HfIn₂SiTe in P4/nmm, #129; r2SCAN+rVV10; mass density 8.13 g/cm3; formation energy with respect to competing phases 75 meV per atom; cohesive energy 4.31 eV atom⁻¹; D(E_F) 0.28 per eV per atom
N₂₁Y₁₇Zr₂ in I4/mmm, #139; DFT-r2SCAN; average volume per atom 14.0 Å³/atom
BaSb₂Zn₂ in Pnma, #62; r2SCAN+rVV10; bulk modulus B 48 GPa
Cr₉Si₂O₁₅(CH₃)₂(BO₃) in P1̄, #2, (0001) face; r2SCAN+U+rVV10; surface energy γ 0.04 J/m2
B₇CMn₂Y₂ in Pmc2₁, #26; DFT-r2SCAN; maximum on-site magnetic moment 2.56 μB; saturation magnetisation μ_0M_s 0.00 T; magnitude of the spin polarization at the Fermi level 0.00 %; min(E_non-FM) − E_FM -7 meV per magnetic atom
Bi₂CaO₆ in P3̄1m, #162; HSEsol; calculated E_g (direct) 3.16 eV; calculated E_g (with SOC) 2.93 eV; mass density 7.15 g/cm3; formation energy with respect to competing phases 34 meV per atom
KSb₂Sn₂ in C2/m, #12; r2SCAN+rVV10; mass density 5.18 g/cm3; D(E_F) 0.219 per eV per atom
Ni₁₇O₂₀Rh₂ in P1̄, #2; DFT-r2SCAN; maximum on-site magnetic moment 1.58 μB; saturation magnetisation μ_0M_s 0.06 T; min(E_non-FM) − E_FM -138 meV per magnetic atom
Tm3AlO6 in P21/c, (112) surface; DFT-r2SCAN (remark: 4f levels left out); ionization potential (IP) 6.25 eV
Hf₄O₃₇SZr₁₆ in P1, #1; DFT-r2SCAN; formation energy -3.58 eV atom⁻¹
Au₆CsY₂ in P6/mmm, #191; DFT-r2SCAN; net magnetization 0.00 μB/atom
B₂C₂La in P4/mbm, #127; DFT-r2SCAN; formation energy -0.53 eV atom⁻¹
N₉Ta₇ in P321, #150; DFT-r2SCAN; average volume per atom 11.5 Å³/atom
Be₃Se₂Te in Cmc2₁, #36, start: r²SCAN; G0W0@r2SCAN; smallest direct quasiparticle gap from G0W0 on top of r2SCAN 4.25 eV; G₀W₀/r²SCAN gap difference E_g(direct) − E_g(fundamental) 0.00 eV
O₄Sc₂Sr in Fd3̄m, #227; DFT-HSE06; calculated E_g (direct) 5.73 eV; calculated E_g (with SOC) 5.31 eV
HfIr₂Mn in Fm3̄m, #225, double counting: fixed, kelvin: 600; r2SCAN+DMFT at 600 K with a fixed double counting; proportion of states on the magnetic ions at the poorer edge of the DMFT band gap, defined as 0 if the gap is absent or set by a broad band 0.00 %
BeMgTe₂ in I4̄2d, #122; r2SCAN+rVV10; formation energy -0.71 eV atom⁻¹
paramelaconite (Cu₄O₃); DFT-r2SCAN; average volume per atom 11.8 Å³/atom; vs experiment: volume = 12.09 Å³/atom (diffraction)
Co₃GaY₂ in R3̄m, #166; DFT-r2SCAN; maximum on-site magnetic moment 1.74 μB; saturation magnetisation μ_0M_s 0.45 T; magnitude of the spin polarization at the Fermi level 26 %; min(E_non-FM) − E_FM 14 meV per magnetic atom
Nb₅Re₃ in Im3̄m, #229, O in an interstitial position; revTPSS (remark: in a cell of 16 atoms); binding energy of an extra oxygen atom to the host lattice 1.37 eV; lattice volume expansion due to a single oxygen interstitial 9.0 Å3
Be3ScN3 in P63/mmc, compare: mixture; RPBE; V_0 (RPBE) 8.38 Å³/atom; formation energy computed using the RPBE functional -1.072 eV atom⁻¹
La4Mg7Ge6 in C2/m, (100) surface; DFT-r2SCAN; electron work function 3.14 eV
PdPtS₄ in P2₁/c, #14, (001) face; r2SCAN+rVV10; ionization potential (IP) 5.24 eV
H₉LaSr₃ in Pm3̄m, #221; DFT-r2SCAN; net magnetization 0.00 μB/atom
HfLi₂MnO₄ in P4₁22, #91, (110) face; r2SCAN+U; ionization potential (IP) 4.17 eV
Cu₂O₅Re in C2/m, #12; DFT-r2SCAN; mass density 6.01 g/cm3; formation energy with respect to competing phases 75 meV per atom; cohesive energy 4.89 eV atom⁻¹; D(E_F) 0.21 per eV per atom
CuInTe2 in I-42d, interstitial H; r2SCAN+rVV10, against HSE06's band edges; donor CTL below the CB minimum 0.49 eV; defect acceptor level above the valence band edge 0.53 eV; min(E_T − E_V, E_C − E_T) for the deepest defect level 0.49 eV; formation energy of H_i⁺ at the VBM 1.47 eV
monoclinic NiO₃Y; r2SCAN+U; bulk modulus B 191 GPa
Al₃Co in Pnma, #62, (101) face, NSP calculation; DFT-r2SCAN; surface energy γ 1.41 J/m2
FeAlO3 in C2/m; r2SCAN+U, with faces that a learned potential relaxed and DFT didn't; E_f (5 nm NP, from slabs relaxed by MLIP, not DFT) -2.397 eV atom⁻¹
KP₃Zn₄ in R3̄m, #166; DFT-r2SCAN; formation energy -0.41 eV atom⁻¹
AsKS₂Zr₂ in P3̄m1, #164; DFT-r2SCAN; net magnetization 0.00 μB/atom